Computed values

crystal	space group	experiment	functional	mean atomic volume [Å³ per atom]
A-gadolinia	-	Gd2O3 (Ia-3): volume = 15.80 Å³/atom (293 K, diffraction)	PBE	14
Co2AlFe	P4/mmm	-	LDA	11
LiNbO3-type lithium osmate	R3c	-	PBEsol	10
HfGeO4	Ima2	HfGeO4 (I41/a): volume = 10.34 Å³/atom (diffraction)	MACE-MPA-0+D3(BJ) (machine-learned potential)	27